First-principles data

crystal; symmetry; case; theory; remark; result; experimental value
In2Ga2Sb3As; Pmm2, no. 25; -; PET-MAD-S 1.6 (machine-learned potential); -; K0 48 GPa; -
BaO6BrCl; Cc, no. 9; (010)-plane biaxial strain: +2.4%; HSE06@PBE; -; calculated bandgap energy 5.73 eV; -
HfTiN2; C2/m, no. 12; (100)-plane biaxial strain: +4.5%, cell clamped out of plane; PBEsol; -; "mean nearest-neighbor separation 2.184 angstrom; distance from titanium to the closest atom in its first coordination shell 2.162 angstrom; maximum first-shell Ti–neighbour separation r_max 2.350 angstrom"; -
β-tin(II) telluride; -; (001)-plane biaxial strain: +1.5%; HSE06; doubtful: the gap is so narrow that the bands may be crossed or inverted; calculated bandgap energy 0.12 eV; unstrained SnTe (NaCl type, Fm-3m): band gap 0.3 eV
TiNbVN3; C2/c; -; MACE-MPA-0 (machine-learned potential); -; "highest Gamma-point phonon wavenumber of the calculated cell 570.7 cm-1; total energy with respect to the Imm2-ordered phase -0.020 meV/atom"; -
V2SbTe2; P63/mmc, no. 194; -; rev-vdW-DF2; -; "N(E) within ~0.2 eV of EF 0.808 states/eV per atom; spin polarization P close to the Fermi level 52.13 %; highest spin moment of any atom 1.417 μ_B"; -
iron; Im-3m, no. 229; (001)-plane biaxial strain: -0.8%; r2SCAN; -; "N(E) within ~0.2 eV of EF 0.879 states/eV per atom; average Fermi velocity 3.919 10⁵ m/s; spin polarization P close to the Fermi level 10.59 %; highest spin moment of any atom 2.377 μ_B"; unstrained Fe (bcc, Im-3m): ordered moment 2.22 μB (for Fe, polarised neutron diffraction)
FeCoPd; P3m1; +2% uniaxial strain along [0001]; AM05; -; calculated bandgap energy 0.00 eV; -
WVO4; Cmmm, no. 65; collinear AFM, moments changing sign from one (110) plane to the next; r2SCAN; -; "N(E) within ~0.4 eV of EF 0.333 states/eV per atom; highest spin moment of any atom 1.446 μ_B"; -
In2GaSb3; C222, no. 21; -; PBE; -; total energy with respect to the I-4m2-ordered phase -2.569 meV/atom; -
GaAlNAs; Pmm2; -; PBEsol; -; volume per atom 16.0 Å³/atom; -
hexagonal sodium phosphide; -; -; PET-OMat-S (machine-learned potential); -; frequency of the lowest Γ-point optical mode (negative values denote imaginary frequencies) 84.09 cm-1; -
Te3MoO12; P4/mmm; -; HSE06; -; calculated bandgap energy 1.53 eV; -
CaAl2Ge2; P-3m1; -0.8% uniaxial strain along [0001]; PET-OMAD-S (machine-learned potential); -; volume per atom 21.0 Å³/atom; unstrained CaAl2Ge2 (P-3m1): volume 21.68 Å³/atom (293 K, diffraction)
rock-salt barium selenide; Fm-3m, no. 225; uniaxially strained by +3.6% along [111]; RPBE; -; calculated Eg^dir 2.227 eV; unstrained BaSe (NaCl type, Fm-3m): smallest direct gap 3.66 eV (single crystal, 2 K, direct gap at X point)
In2ZrN2S2; P-6m2, no. 187; -; SevenNet-l3i5 (machine-learned potential); -; volume per atom 18.1 Å³/atom; -
Mn3Fe5; Cmm2, no. 35; -; MEAM (force field); -; K0 159 GPa; -
cadmium tin arsenide; R-3m, no. 166; -; MACE-MPA-0 (machine-learned potential); -; volume per atom 23.2 Å³/atom; -
KLiNb2O6; R3, no. 146; lattice parameters set to LiAgNb2O6 values; PBE; -; "mean nearest-neighbor separation 1.997 angstrom; mean distance d_avg of the 6 nearest atoms from the K site 2.595 angstrom"; -
Zn2SSe; R3m, no. 160; -; PBE; -; volume per atom 22.0 Å³/atom; -
HfMn6Sn6; P6/mmm, no. 191; ferromagnetic; PBE; -; "lattice constant a 5.395 angstrom; unit-cell parameter c 8.963 angstrom; theoretical density 8.971 g/cm³; mean nearest-neighbor separation 2.740 angstrom"; HfMn6Sn6 (P6/mmm): a = 5.449, c = 8.977 Å (300 K, neutron powder diffraction)
GaAlP2; P-4m2, no. 115; -; PBEsol; -; volume per atom 20.3 Å³/atom; -
PdCo3; R-3m, no. 166; -; PW91; -; net magnetic moment μ 1.35 μ_B/atom; -
HfZr3O8; Cmmm, no. 65; -; PBEsol; -; "theoretical density 6.346 g/cm³; mean nearest-neighbor separation 2.089 angstrom; lattice constant a 6.849 angstrom; cell parameter along the b axis 6.855 angstrom; unit-cell parameter c 6.467 angstrom; mean distance d_avg of the 6 nearest atoms from the Zr site 2.098 angstrom"; -